First-principles data

## Mg2EuAs2 [P-3m1], -1% biaxial strain in the (0001) plane
DFT-PBEsol results
volume per atom: 23.1 Å³/atom

## Ga3AlCO4 [Cc, no. 9]
DFT-PBEsol results
volume per atom: 13.4 Å³/atom

## CoSn2 [I4/mcm], +1.5% uniaxial strain along [110]
DFT-HSE06 results
volume per atom: 17.8 Å³/atom
measured: unstrained CoSn2 (I4/mcm): volume 18.42 Å³/atom (diffraction)

## Sn2Ir2Cd [P-3m1, no. 164], +2% biaxial strain in the (0001) plane
CHGNet 0.3.0 (machine-learned potential) results
volume per atom: 20.4 Å³/atom

## SrPdAs [P63/mmc]
DFT (LDA) results
volume per atom: 22.4 Å³/atom

## AgK2Sb [Cmcm, no. 63], -2.25% uniaxial strain along [100]
r²SCAN+SOC results
volume per atom: 33.7 Å³/atom
measured: unstrained AgK2Sb (C2221): volume 33.97 Å³/atom (diffraction)

## ordered In0.75Ga0.25As [Amm2, no. 38]
WC results
volume per atom: 28.3 Å³/atom

## ordered Mg2Ta0.5Nb0.5N3 [C2, no. 5]
SevenNet-l3i5 (machine-learned potential) results
volume per atom: 10.7 Å³/atom

## germanium(IV) sulfide (GeS2) [I-42d, no. 122]
DFT-HSE06 results
volume per atom: 24.7 Å³/atom
measured: volume 22.88 Å³/atom (diffraction)

## Ga2Cu2ZrY [P-6m2, no. 187]
DFT-HSE06 results
volume per atom: 18.1 Å³/atom

## TaZr2Si6 [C222, no. 21]
DFT-r2SCAN results
volume per atom: 15.8 Å³/atom

## rock-salt tin(II) selenide
DFT-r2SCAN results
volume per atom: 27.2 Å³/atom
measured: volume 27.27 Å³/atom (diffraction)

## Sc2AlGaN4 [C2/m]
DFT-PBEsol results
volume per atom: 10.0 Å³/atom

## lead monoxide (PbO) [Imm2, no. 44]
TPSS results
volume per atom: 19.5 Å³/atom
measured: PbO (P4/nmm): volume 19.67 Å³/atom (182 K, diffraction)

## Au3ScLuLa [I4/mmm, no. 139]
HISS results
volume per atom: 22.6 Å³/atom

## ZrCoZn [Cmcm], +0.8% uniaxial strain along [001]
HISS results
volume per atom: 15.1 Å³/atom

## TlNaI2 [R3m, no. 160]
PET-MAD-S 1.6 (machine-learned potential) results
volume per atom: 38.7 Å³/atom

## Ga2Ni2ScLa [C2/m, no. 12]
PET-OMat-S (machine-learned potential) results
volume per atom: 18.5 Å³/atom

## MgCd2Ge3As6 [C2]
DFT-r2SCAN results
volume per atom: 25.1 Å³/atom

## AlV2 [Cmcm, no. 63]
BLYP results
volume per atom: 14.6 Å³/atom

## TlSe3Cl [R3m, no. 160]
DFT-r2SCAN results
volume per atom: 32.5 Å³/atom

## N2H8AtCl [F-43m], at 3 GPa
BEEF-vdW results
volume per atom: 11.4 Å³/atom

## In2ScLaO6 [R-3, no. 148]
optPBE-vdW results
volume per atom: 15.5 Å³/atom

## TiBi2SrO6 [R3, no. 146], at 4 GPa
DFT-r2SCAN results
volume per atom: 14.2 Å³/atom